{"formula": "trigonal InAl₂P₃", "sg": "P3m1", "case": "at 4 GPa", "xc": "PBE", "lattice constant a [Å]": 3.930, "lattice constant c [Å]": 9.653, "density [g/cm³]": 3.366, "mean distance to the nearest neighbour [Å]": 2.370, "shortest distance from Al to its first shell of neighbours [Å]": 2.330, "longest distance from Al to its first shell of neighbours [Å]": 2.383}
{"formula": "HgSnCO", "sg": "R3m", "xc": "PBE", "lattice constant a [Å]": 3.618, "lattice constant c [Å]": 18.20, "density [g/cm³]": 8.387, "mean distance to the nearest neighbour [Å]": 2.109, "shortest distance from Hg to its first shell of neighbours [Å]": 2.184, "longest distance from Hg to its first shell of neighbours [Å]": 2.421}
{"formula": "tetragonal GeBiGaSe₄", "sg": "I4̄m2", "xc": "PBE", "lattice constant a [Å]": 5.719, "lattice constant c [Å]": 10.89, "density [g/cm³]": 6.220, "mean distance to the nearest neighbour [Å]": 2.740}
{"formula": "trigonal ordered GaTe₀.₅Se₀.₅", "sg": "P3̄m1", "case": "-1.5% uniaxial strain along [1-100]", "xc": "PBE+D3(BJ)", "lattice constant a [Å]": 3.893, "lattice constant c [Å]": 16.31, "density [g/cm³]": 5.318, "mean distance to the nearest neighbour [Å]": 2.510, "shortest distance from Se to its first shell of neighbours [Å]": 2.512, "longest distance from Se to its first shell of neighbours [Å]": 2.525}
{"formula": "Ca2PbSnF8", "sg": "P4mm", "xc": "PBE+D3(BJ)", "lattice constant a [Å]": 4.335, "lattice constant c [Å]": 9.838, "density [g/cm³]": 5.013, "mean distance to the nearest neighbour [Å]": 2.262}
{"formula": "rock-salt calcium selenide", "sg": "Fm3̄m", "xc": "PBEsol", "lattice constant a [Å]": 5.876, "density [g/cm³]": 3.897, "mean distance to the nearest neighbour [Å]": 2.938, "experiment": "a = 5.924 Å (rock salt), density = 3.82 g/cm³"}
{"formula": "orthorhombic Ba₂TiSnO₆", "sg": "Pmm2", "case": "+1.6% uniaxial strain along [001]", "xc": "r2SCAN", "lattice constant a [Å]": 4.055, "lattice constant b [Å]": 8.066, "lattice constant c [Å]": 4.187, "density [g/cm³]": 6.514, "mean distance to the nearest neighbour [Å]": 2.140, "shortest distance from Ti to its first shell of neighbours [Å]": 1.829}
{"formula": "orthorhombic disilicon dinitride oxide", "sg": "Cmc2₁", "case": "+0.5% biaxial strain in the (001) plane", "xc": "PBE", "lattice constant a [Å]": 9.011, "lattice constant b [Å]": 5.577, "lattice constant c [Å]": 4.891, "density [g/cm³]": 2.707, "mean distance to the nearest neighbour [Å]": 1.680, "shortest distance from Si to its first shell of neighbours [Å]": 1.643, "experiment": "Si2N2O (Cmc21): a = 8.872, b = 5.492, c = 4.849 Å (diffraction, on the paper's own axes); unstrained Si2N2O (orthorhombic, Cmc21): density = 2.81 g/cm³ (theoretical (full) density)"}